Computed values

Compound, Space group, System, experimental value, Theory, Remark, Result
polar o-ZrO2 co-doped on the cation sublattice with La (6.25%) and Ta (6.25%), -, "(001) film at -2% biaxial strain, one quasi-random Zr28La2Ta2O64 cell", -, DFT (PBEsol), not checked against measurements, unit-cell parameter a 5.171 Å; b-axis lattice constant 4.984 Å; c-axis lattice parameter 5.180 Å
"Nb,N-codoped polar orthorhombic Hf0.5Zr0.5O2 (Pca2₁) with Nb on 12.5% of cation sites and N on 6.25% of anion sites", -, "stress-free, one quasi-random Hf14Zr14Nb4O60N4 cell", -, DFT-LDA, not checked against measurements, unit-cell parameter a 5.186 Å; b-axis lattice constant 4.976 Å; c-axis lattice parameter 5.007 Å
orthorhombic Pca2_1 HfO2 with Al and Si on 6.25% and 3.12% of the cation sites and compensating V_O on 1.56% of the O sites, -, "stress-free, one quasi-random Hf29Al2SiO63 cell", -, r2SCAN meta-GGA, not checked against measurements, unit-cell parameter a 5.255 Å; b-axis lattice constant 4.983 Å; c-axis lattice parameter 5.036 Å
"(Mg, Zr)-codoped wurtzite AlN (12.5% and 12.5% of cation sites, respectively) with alternating doped and undoped basal planes", -, "stress-free, Al36Mg6Zr6N48 cell", -, HSE06 hybrid DFT, not checked against measurements, unit-cell parameter a 3.200 Å; c-axis lattice parameter 5.057 Å
perovskite SrTiO3 with 1 In for Ti and 1 F for O in 8 formula units, -, "lowest arrangement found, stress-free, space group P1, pseudocubic axes a ≤ b ≤ c", -, DFT-LDA, not checked against measurements, cell parameter a 3.883 Å; b-axis length 3.883 Å; c-axis lattice constant 3.893 Å; formula-unit volume 58.69 Å^3; mean octahedron–anion–octahedron bond angle 165.9 degrees; maximum lattice angle deviation from 90° 0.2 degrees
wurtzite AlN with Zn on 6.25% of the cation sites and compensating vacancies on 2.08% of the N sites, -, "stress-free, one quasi-random Al45Zn3N47 cell", -, r²SCAN+rVV10, not checked against measurements, unit-cell parameter a 3.121 Å; c-axis lattice parameter 4.993 Å
perovskite-type YAlO3, -, "stress-free, space group Pnma, pseudocubic axes a ≤ b ≤ c", -, r²SCAN+rVV10, -, cell parameter a 3.681 Å; b-axis length 3.705 Å; c-axis lattice constant 3.705 Å; formula-unit volume 50.53 Å^3
wurtzite-structure AlN containing 4.17 at.% magnesium and 4.17 at.% germanium relative to total cations, -, "stress-free, one quasi-random Al44Mg2Ge2N48 cell", -, HSE06 hybrid DFT, not checked against measurements, unit-cell parameter a 3.115 Å; c-axis lattice parameter 4.986 Å
rutile TiO2 with 2 Y for Ti and 1 W for Ti in 8 formula units, -, "lowest arrangement found, stress-free, space group Imm2, the ideal rutile cell's axes a ≤ b", -, DFT-LDA, not checked against measurements, cell parameter a 4.707 Å; b-axis length 4.707 Å; c-axis lattice constant 3.122 Å; formula-unit volume 34.50 Å^3; maximum lattice angle deviation from 90° 3.9 degrees
In-doped wurtzite Al0.67Sc0.33N with In on 4.17% of cation sites, -, "stress-free, one quasi-random Al30Sc16In2N48 cell", -, HSE06 hybrid DFT, not checked against measurements, unit-cell parameter a 3.278 Å; c-axis lattice parameter 5.031 Å
h-BN-like bulk Al0.75Sc0.25N (layers kept flat) with 18.8% of the cations replaced by Ca and 6.25% of the N atoms removed for charge compensation, -, "stress-free, one quasi-random Al27Sc12Ca9N45 cell", -, r2SCAN meta-GGA, not checked against measurements, unit-cell parameter a 3.554 Å; c-axis lattice parameter 4.380 Å
"wurtzite AlN with Y on 16.7% of the cation sites, with the dopants filling adjacent basal planes in turn", -, "stress-free, Al40Y8N48 cell", -, r2SCAN meta-GGA, not checked against measurements, unit-cell parameter a 3.210 Å; c-axis lattice parameter 5.179 Å
wurtzite Al0.67Sc0.33N with germanium substituted on 18.8% of cation sites and a compensating cation-vacancy concentration of 6.25% of cation sites, -, "stress-free, one quasi-random Al20Sc16Ge9N48 cell", -, r2SCAN meta-GGA, not checked against measurements, unit-cell parameter a 3.300 Å; c-axis lattice parameter 4.953 Å
polar orthorhombic (Pca21) ZrO2 with Si on 6.25% of the cation sites, -, "(001) film at -1% biaxial strain, one quasi-random Zr30Si2O64 cell", -, DFT-LDA, not checked against measurements, unit-cell parameter a 5.184 Å; b-axis lattice constant 4.954 Å; c-axis lattice parameter 5.044 Å
"gadolinium-doped Hf0.5Zr0.5O2 in the polar Pca2_1 phase, Gd on 6.25% of cation sites with compensating V_O on 1.56% of O sites", -, "(001) film at -1% biaxial strain, one quasi-random Hf15Zr15Gd2O63 cell", -, r²SCAN+rVV10, not checked against measurements, unit-cell parameter a 5.216 Å; b-axis lattice constant 5.007 Å; c-axis lattice parameter 5.129 Å
Ge-doped polar orthorhombic ZrO2 (Pca2₁) with Ge on 6.25% of cation sites, -, "(001) film at +1% biaxial strain, one quasi-random Zr30Ge2O64 cell", -, DFT-LDA, not checked against measurements, unit-cell parameter a 5.280 Å; b-axis lattice constant 5.048 Å; c-axis lattice parameter 4.987 Å
wurtzite BeO, -, -, "a = 2.69, c = 4.39 Å (wurtzite, 293 K)", HSE06 (as a correction to r²SCAN forces), -, a-axis lattice constant 2.684 Å; c-axis lattice parameter 4.360 Å
"layered hexagonal Al0.83Sc0.17N doped with 2.08 cat% Y, held flat", -, "stress-free, one quasi-random Al39Sc8YN48 cell", -, DFT (PBEsol), not checked against measurements, unit-cell parameter a 3.385 Å; c-axis lattice parameter 4.227 Å
KAu4Sn6, Fddd, axes a < b < c, "a = 8.709, b = 10.028, c = 24.157 Å (293 K, diffraction, on the paper's own axes)", r2SCAN meta-GGA, -, a-axis lattice constant 8.819 Å; cell length b 10.100 Å; c-axis lattice parameter 24.397 Å
polar orthorhombic (Pca21) Hf0.5Zr0.5O2 with Ga on 18.8% of the cation sites and compensating vacancies on 4.69% of the O sites, -, "stress-free, one quasi-random Hf13Zr13Ga6O61 cell", -, HSE06 hybrid DFT, not checked against measurements, unit-cell parameter a 5.234 Å; b-axis lattice constant 5.016 Å; c-axis lattice parameter 5.071 Å
layered hexagonal (held flat) ZnO with Mg on 33.3% of the cation sites, -, "clamped to the wurtzite phase's (0001) plane at -3% biaxial strain, one quasi-random Zn32Mg16O48 cell", -, DFT-LDA, not checked against measurements, unit-cell parameter a 3.108 Å; c-axis lattice parameter 5.466 Å
CsCl-type RuAl, -, -, a = 2.992 Å (diffraction), RPBE, -, a-axis lattice constant 3.0215 Å
"layered hexagonal AlN doped with 25 cat% B, held flat", -, "stress-free, one quasi-random Al36B12N48 cell", -, DFT-LDA, not checked against measurements, unit-cell parameter a 3.050 Å; c-axis lattice parameter 4.490 Å
YNi2B2C, I4/mmm, -, "a = 3.527, c = 10.553 Å (100 K)", r2SCAN meta-GGA, -, a-axis lattice constant 3.518 Å; c-axis lattice parameter 10.409 Å
CuBe2, "Fd-3m, no. 227", -, a = 5.95 Å (Cu2Mg type (C15)), r2SCAN meta-GGA, -, a-axis lattice constant 5.961 Å
wurtzite-structure Al0.67Sc0.33N containing 2.08 at.% calcium and 2.08 at.% hafnium relative to total cations, -, "stress-free, one quasi-random Al30Sc16HfCaN48 cell", -, DFT-LDA, not checked against measurements, unit-cell parameter a 3.273 Å; c-axis lattice parameter 4.915 Å
zinc blende AlN with Mg on 4.17% of the cation sites and Zr on 4.17% of the cation sites, -, "stress-free, one quasi-random Al44Mg2Zr2N48 cell", -, r²SCAN+rVV10, not checked against measurements, unit-cell parameter a 4.405 Å
perovskite SrHfO3 with 2 Ca for Sr in 8 formula units, -, "one quasi-random cell, stress-free, space group P21/m, pseudocubic axes a ≤ b ≤ c", -, DFT-LDA, not checked against measurements, cell parameter a 4.006 Å; b-axis length 4.009 Å; c-axis lattice constant 4.025 Å; formula-unit volume 64.66 Å^3; mean octahedron–anion–octahedron bond angle 152.6 degrees; maximum lattice angle deviation from 90° 0.8 degrees
layered hexagonal (held flat) GaN with Ca on 12.5% of the cation sites and Zr on 12.5% of the cation sites, -, "stress-free, one quasi-random Ga36Ca6Zr6N48 cell", -, DFT-LDA, not checked against measurements, unit-cell parameter a 3.423 Å; c-axis lattice parameter 4.639 Å
zinc blende Al0.83Sc0.17N doped with 4.17% In on the cation sites, -, "stress-free, one quasi-random Al38Sc8In2N48 cell", -, DFT-LDA, not checked against measurements, unit-cell parameter a 4.443 Å
orthorhombic Pca2_1 HfO2 with La and Sc on 6.25% and 6.25% of the cation sites and compensating V_O on 3.12% of the O sites, -, "stress-free, one quasi-random Hf28La2Sc2O62 cell", -, r²SCAN+rVV10, not checked against measurements, unit-cell parameter a 5.249 Å; b-axis lattice constant 5.035 Å; c-axis lattice parameter 5.094 Å
"Zn-Si codoped zincblende GaN with 4.17% and 4.17% of the cations replaced, respectively", -, "stress-free, one quasi-random Ga44Zn2Si2N48 cell", -, DFT (PBEsol), not checked against measurements, unit-cell parameter a 4.487 Å